Calculations on ZrSc4Y (space group Amm2) with PBEsol yield a heat of formation of 0.01 eV per atom.
With r2SCAN, we obtain for Ti2CuIn (space group P4/mmm) a heat of formation of -0.17 eV per atom.
Calculations on L12 InNi3 with r2SCAN yield a heat of formation of -0.04 eV per atom. Measurements on InNi3 (P63/mmc) find a formation enthalpy of -47.1 kJ/mol (at 298 K).
With r2SCAN, we obtain for Sc2SbS (space group R-3m) a heat of formation of -1.55 eV per atom.
With r2SCAN+rVV10, we obtain for WTaAgO6 (space group Ima2) a heat of formation of -2.25 eV per atom.
With r2SCAN, we obtain for pyrite-type ZnSe2 a heat of formation of -0.43 eV per atom.
Calculations on PbB2Se4 (space group I422) with HSE06 yield a heat of formation of -0.29 eV per atom.
Calculations on Hf2Pd3Zn (space group P-3m1) with r2SCAN yield a heat of formation of -0.65 eV per atom.